DFT results

* cubic double perovskite barium gadolinium niobate: DFT-r2SCAN (remark: has imaginary modes; without LO-TO splitting) maximum zone-center phonon frequency (no LO-TO splitting) 808 cm-1
* dolomite-type MgSn(BO₃)₂: DFT-r2SCAN (remark: without LO-TO splitting) maximum zone-center phonon frequency (no LO-TO splitting) 1247 cm-1
* GdMoO₅ in P2₁/c: DFT-r2SCAN (remark: has imaginary modes; without LO-TO splitting) maximum zone-center phonon frequency (no LO-TO splitting) 988 cm-1
* PtSe in P4₂/mmc: DFT-r2SCAN (remark: without LO-TO splitting) maximum zone-center phonon frequency (no LO-TO splitting) 286 cm-1
* ordered Hf₀.₇₅Ti₀.₂₅O₂ in I-42m: DFT-r2SCAN (remark: without LO-TO splitting) maximum zone-center phonon frequency (no LO-TO splitting) 755 cm-1
* PZT 50/50 in P4mm: DFT-r2SCAN (remark: without LO-TO splitting) maximum zone-center phonon frequency (no LO-TO splitting) 770 cm-1
* C₆H₈NNaO₅ in Ima2: r2SCAN+rVV10 (remark: has imaginary modes; without LO-TO splitting) maximum zone-center phonon frequency (no LO-TO splitting) 3525 cm-1
* Ca₂Mn₂O₇ in P-1: r2SCAN+U (remark: without LO-TO splitting) maximum zone-center phonon frequency (no LO-TO splitting) 901 cm-1
* CrPS4 in P-1: r2SCAN+rVV10 (remark: without LO-TO splitting) maximum zone-center phonon frequency (no LO-TO splitting) 637 cm-1 [measured: CrPS4 (C2/m): highest zone-centre phonon = 610 cm⁻¹ (single crystal, Raman scattering at room temperature)]
* Ag₃NiF₆ in P2₁/c: r2SCAN+U (remark: without LO-TO splitting) maximum zone-center phonon frequency (no LO-TO splitting) 441 cm-1
* ordered MgSe₀.₇₅S₀.₂₅ in Pmn2₁: r2SCAN+rVV10 (remark: without LO-TO splitting) maximum zone-center phonon frequency (no LO-TO splitting) 342 cm-1
* cesium hexafluorobromate in R-3: DFT-r2SCAN (remark: without LO-TO splitting) maximum zone-center phonon frequency (no LO-TO splitting) 558 cm-1 [measured: highest zone-centre phonon = 562 cm⁻¹ (powder, Raman)]
* AsTeSe3 in P21/m: r2SCAN+rVV10 (remark: has imaginary modes; without LO-TO splitting) maximum zone-center phonon frequency (no LO-TO splitting) 238 cm-1
* La₂MgVO₆ in P2₁/c: r2SCAN+U (remark: without LO-TO splitting) maximum zone-center phonon frequency (no LO-TO splitting) 720 cm-1
* AgIn₂AsS₂ in I-4m2: r2SCAN+rVV10 (remark: without LO-TO splitting) maximum zone-center phonon frequency (no LO-TO splitting) 299 cm-1
* Sr₄V₄O₁₁ in Pm: r2SCAN+U (remark: without LO-TO splitting) maximum zone-center phonon frequency (no LO-TO splitting) 744 cm-1
* Rb₂In₂As₂O in C2/m: r2SCAN+rVV10 (remark: without LO-TO splitting) maximum zone-center phonon frequency (no LO-TO splitting) 591 cm-1
* LaY₃V₄O₁₆ in C222: DFT-r2SCAN (remark: without LO-TO splitting) maximum zone-center phonon frequency (no LO-TO splitting) 911 cm-1
* Ba₃Fe₂O₅Te in P4/mmm: DFT-r2SCAN (remark: without LO-TO splitting) maximum zone-center phonon frequency (no LO-TO splitting) 700 cm-1
* C₄H₆CoO₆ in P2₁/c: r2SCAN+U+rVV10 (remark: without LO-TO splitting) maximum zone-center phonon frequency (no LO-TO splitting) 3189 cm-1
* PbC₁₀N₂H₈Br₂ in C2/m: r2SCAN+rVV10 (remark: without LO-TO splitting) maximum zone-center phonon frequency (no LO-TO splitting) 3197 cm-1
* Bi₇Ta₃O₁₈ in C2/m: DFT-r2SCAN (remark: has imaginary modes; without LO-TO splitting) maximum zone-center phonon frequency (no LO-TO splitting) 912 cm-1
* CaAgScS₃ in P2₁/m: DFT-r2SCAN (remark: without LO-TO splitting) maximum zone-center phonon frequency (no LO-TO splitting) 316 cm-1
* LiCaGaN₂ in P2₁/c: DFT-r2SCAN (remark: without LO-TO splitting) maximum zone-center phonon frequency (no LO-TO splitting) 629 cm-1
* Sr5Cr3O12F in P21: r2SCAN+U (remark: without LO-TO splitting) maximum zone-center phonon frequency (no LO-TO splitting) 903 cm-1
* Ba₄B₁₁O₂₀F in Cmc2₁: DFT-r2SCAN (remark: has imaginary modes; without LO-TO splitting) maximum zone-center phonon frequency (no LO-TO splitting) 1453 cm-1
* Ba₂Zr₆O₁₃ in C2/m: DFT-r2SCAN (remark: has imaginary modes; without LO-TO splitting) maximum zone-center phonon frequency (no LO-TO splitting) 754 cm-1
* SrMnIrO₆ in P312: r2SCAN+U (remark: without LO-TO splitting) maximum zone-center phonon frequency (no LO-TO splitting) 718 cm-1
* lithium orthotellurate in R-3: DFT-r2SCAN (remark: without LO-TO splitting) maximum zone-center phonon frequency (no LO-TO splitting) 702 cm-1
* BaSr₂As₄ in Fdd2: r2SCAN+rVV10 (remark: without LO-TO splitting) maximum zone-center phonon frequency (no LO-TO splitting) 239 cm-1
* BeZnSn₂As₄ in I-42m: DFT-r2SCAN (remark: without LO-TO splitting) maximum zone-center phonon frequency (no LO-TO splitting) 482 cm-1
* GeVO₄ in I-4: r2SCAN+U (remark: without LO-TO splitting) maximum zone-center phonon frequency (no LO-TO splitting) 918 cm-1